Calculated properties

Calculations on SnSi3CGe3 (space group Cm) ((001) in-plane biaxial strain of -2.25%) with GGA-PBE yield a cell volume per atom of 19 Å³ per atom.
With r²SCAN, we obtain for PdNiIn3 (space group P3m1) (under uniaxial strain of +1.5% in the [11-20] direction) an average DOS within approximately ±0.2 eV of the Fermi level of 0.288 states/eV per atom.
With r²SCAN, we obtain for Hf4ZrCN4 (space group R3m) an average DOS within approximately ±0.2 eV of the Fermi level of 0.279 states/eV per atom.
With DFT-LDA, we obtain for MgCdZn2O4 (space group Pm) (uniaxial ε_[010] = +3.6%, ε_⊥ = 0) a theoretical E_gap of 0.7 eV.
Calculations on GaTiTaO6 (space group P42nm) with HSE yield a theoretical lowest direct bandgap of 3.378 eV.
With GGA-PBE, we obtain for ZrTa3Nb4N8 (space group P3m1) (+1.5% biaxial strain in the (0001) plane, other dimensions held) an average nearest-neighbor distance ⟨d_NN⟩ of 2.231 Å, a shortest Nb–neighbor distance in the first coordination shell of 2.202 Å and a maximum distance from Nb to its first-shell neighbors of 2.259 Å.
Calculations on NbMoS4 (space group P-6m2) (+3% biaxial strain in (0001), no Poisson relaxation) with WC (remark: doubtful: it includes the strain energy of another functional's geometry) yield an E_strain of 24.03 meV per atom.
Calculations on Ti3CN2 (space group C2/c) with r²SCAN yield a cell volume per atom of 10 Å³ per atom.
Calculations on a nanosheet of InGaTe3 with r²SCAN yield a theoretical lowest direct bandgap of 0.585 eV.
With GW (G0W0@PBE), we obtain for SrO (space group P4/nmm) a theoretical lowest direct bandgap of 4.698 eV. When SrO (NaCl type, Fm-3m) is measured, the smallest direct gap is 5.79 eV (single crystal, 2 K, direct gap at X point).
With PET-MAD-S 1.6 (machine-learned potential), we obtain for HgZn4S5 (space group I-4m2) a cell volume per atom of 21 Å³ per atom.
Calculations on SrCaNCl (space group R3m) with GGA-PBEsol yield a compression modulus of 58 GPa.
With TPSS, we obtain for Ti2SnGeO8 (space group Cmm2) (remark: doubtful: it includes the strain energy of another functional's geometry) a formation energy per atom of -2.3 eV atom⁻¹.
Calculations on NaLiNb2O6 (space group R3) ((11-20) in-plane biaxial strain of +1.6%) with GGA-PBE yield an E_strain of 2.904 meV per atom and an average in-plane stress (σ_xx + σ_yy)/2 (tensile > 0) of 2.444 GPa.
Calculations on SiC (space group P3m1) with MACE-MPA-0 (machine-learned potential) yield a cell volume per atom of 11 Å³ per atom. Measurements on SiC (R3m) find a volume of 10.33 Å³/atom (diffraction).
With GGA-PBE, we obtain for MgPb2Zn5Te8 (space group P3m1) (using the MgCd2Zn5Te8 cell parameters) an average nearest-neighbor distance ⟨d_NN⟩ of 2.684 Å and a mean distance between the lead site and the 4 closest atoms of 3.041 Å.
Calculations on Ti2N2O (space group Cmc2_1) with GGA-PBE yield a θ_D^el of 428.5 K.
Calculations on a nanosheet of MoSe2 with GGA-PBE (remark: without LO-TO splitting) yield a maximum zone-center phonon frequency (no LO-TO splitting) of 342 cm-1.
Calculations on TaOSe (space group Pmn2_1) with r²SCAN yield an average DOS within approximately ±0.2 eV of the Fermi level of 0.500 states/eV per atom.
With MACE-MPA-0 (machine-learned potential), we obtain for YInO3 (space group R3c) a lowest optical phonon frequency at Γ (imaginary shown as negative) of 131.3 cm-1.
Calculations on Hf3ZrTiN5 (space group Imm2) with GGA-PBE yield a cell volume per atom of 11 Å³ per atom.
Calculations on CdZn3Se4 (space group P3m1) with GW (G0W0@PBEsol) yield a theoretical lowest direct bandgap of 1.722 eV. In the lab, CdZn3Se4 (alloy, F-43m) shows a band gap of 2.46 eV (film, 15 K, photoluminescence).
With PET-MAD-S 1.6 (machine-learned potential), we obtain for a nanosheet of WMoSe4 (biaxially strained in plane by +2%) an E_strain of 10.65 meV per atom and an average in-plane stress (tensile positive) of 2.531 N/m.
With MEAM (force field), we obtain for FeCo3Ni (space group R3m) a single-crystal elastic constant C44 of 70.38 GPa, a Hill-averaged Poisson ratio of 0.321, a longitudinal acoustic velocity (polycrystalline average) of 5.946 km/s, a polycrystalline shear wave velocity of 3.054 km/s and a θ_D^el of 455.2 K.